Task: estimate the r2SCANh result for barium lanthanum indium selenide (BaLa₂In₂Se₇) in Pbam.
Answer: formation enthalpy -1.8 eV atom⁻¹

Task: estimate the LAK result for CuHg(SeO₃)₂ in P2₁/c.
Answer: formation enthalpy -0.8 eV atom⁻¹

Q: What does HSE06+D3 give for Ni3Sn-type Mg₀.₇₅Cd₀.₂₅?
A: The formation enthalpy is -0.1 eV atom⁻¹.
As measured, Mg3Cd (P63/mmc) has a formation enthalpy of -22 kJ/mol for Mg3Cd (D019).

Q: What does r2SCAN give for hexagonal Laves phase YOs₂?
A: The formation enthalpy is -0.3 eV atom⁻¹.
Experiment gives it a formation enthalpy of -74.4 kJ/mol (powder, direct synthesis calorimetry at 1473 K).

Task: estimate the r2SCAN result for rubidium titanyl phosphate in Pna2₁.
Answer: formation enthalpy -2.9 eV atom⁻¹

Q: What does r2SCAN give for C15 LuRh₂ in Fd-3m?
A: The formation enthalpy is -0.8 eV atom⁻¹.

Q: What does LDA give for Li2ZnGe in F-43m?
A: The formation enthalpy is -0.4 eV atom⁻¹.

Task: estimate the MS2 result for Na₂MnGe₂Se₆ in I4/mcm.
Answer: formation enthalpy -0.7 eV atom⁻¹

Task: estimate the vdW-DF2 result for arsenic triiodide in R-3.
Answer: formation enthalpy -0.2 eV atom⁻¹
When it is measured, the formation enthalpy is -58 kJ/mol (298 K).

Task: estimate the OFR2 result for zirconium silicon sulfide in P4/nmm.
Answer: formation enthalpy -1.3 eV atom⁻¹

Q: What does r2SCANh give for ordered Ba₀.₉Sr₀.₁TiO₃ in P4?
A: The formation enthalpy is -3.4 eV atom⁻¹.

Q: What does B3LYP give for B20 PtAl in P213?
A: The formation enthalpy is -1.2 eV atom⁻¹.
Experimentally, PtAl (P213) has a formation enthalpy of -199.9 kJ/mol (quoted from the de Boer and Pretorius compilations).

Q: What does SCAN give for wurtz-kesterite Li₂ZnSnSe₄?
A: The formation enthalpy is -0.9 eV atom⁻¹.

Q: What does BEEF-vdW, with its ensemble's spread give for spinel zinc ferrite in Fd-3m?
A: The formation enthalpy is -1.3 eV atom⁻¹.
In the lab, it shows a formation enthalpy of -1169.4 kJ/mol, or -1.7314 eV/atom.

Task: estimate the MS2 result for β-uranium(VI) oxide in P2₁.
Answer: formation enthalpy -2.9 eV atom⁻¹
In experiments on UO3 (P21), the formation enthalpy is -1220 kJ/mol (β).

Q: What does PBE give for orthorhombic chrome carbide?
A: The formation enthalpy is -0.1 eV atom⁻¹.
In the lab, Cr3C2 (Pnma) shows a formation enthalpy of -21.01 kcal/mol (orthorhombic).

Q: What does LAK give for BGO (bismuth germanate)?
A: The formation enthalpy is -1.6 eV atom⁻¹.

Task: estimate the LAK result for Ru2VGe in Fm-3m.
Answer: formation enthalpy -0.4 eV atom⁻¹

Task: estimate the r2SCAN+rVV10 result for mercury indium sulfide in Fd-3m.
Answer: formation enthalpy -0.7 eV atom⁻¹

Q: What does PBE give for Cs₂ZnGe₃Se₈ in P2₁2₁2₁?
A: The formation enthalpy is -0.7 eV atom⁻¹.

Q: What does optB88-vdW give for chalcopyrite copper aluminum diselenide in I-42d?
A: The formation enthalpy is -0.7 eV atom⁻¹.

Task: estimate the r2SCAN-L result for rock-salt thorium monocarbide in Fm-3m.
Answer: formation enthalpy -0.4 eV atom⁻¹
Experimentally, ThC (Fm-3m) has a formation enthalpy of -125 kJ/mol (NaCl type).

Task: estimate the PET-OMATPES (a learned potential that was trained on r2SCAN), at its own relaxed structure and not DFT's result for ZrMo₂ Laves phase.
Answer: formation enthalpy -0.1 eV atom⁻¹
In the lab, it shows a formation enthalpy of -17.4 kJ/mol, or -0.06011 eV/atom (powder, high-temperature direct synthesis calorimetry).

Q: What does vdW-DF-cx give for cubic Laves phase LaRh₂?
A: The formation enthalpy is -0.7 eV atom⁻¹.

Q: What does PBE give for KV₂O₄(IO₃)₃ in Ima2?
A: The formation enthalpy is -1.2 eV atom⁻¹.

Task: estimate the r2SCAN0 result for Sm₂Mn₃Sb₄S₁₂ in C2/m.
Answer: formation enthalpy -1.1 eV atom⁻¹

Q: What does BLYP give for CaV2O6 in C2/m (remark: it relaxed far from the starting structure)?
A: The formation enthalpy is -2.8 eV atom⁻¹.
Experimentally, it has a formation enthalpy of -2335.5 kJ/mol, or -2.6895 eV/atom (298 K).

Q: What does revTPSS give for AgGaTe2 in I-42d?
A: The formation enthalpy is -0.2 eV atom⁻¹.
Experiment gives it a formation enthalpy of -140.2 kJ/mol.

Q: What does PBEsol give for Ca₅(BO₃)₃F in Cm?
A: The formation enthalpy is -3.1 eV atom⁻¹.

Q: What does vdW-DF3-opt2 give for thallium selenoiodide in P4/mnc?
A: The formation enthalpy is -0.6 eV atom⁻¹.
Measurements on it find a formation enthalpy of -609.7 kJ/mol (298 K, EMF).

Q: What does r2SCAN0 give for strontium lithium nitridoaluminate in P-1?
A: The formation enthalpy is -1.4 eV atom⁻¹.

Task: estimate the RPBE result for KSb in P21/c.
Answer: formation enthalpy -0.4 eV atom⁻¹
In experiments on it, the formation enthalpy is -83 kJ/mol (298 K, thermochemical tables).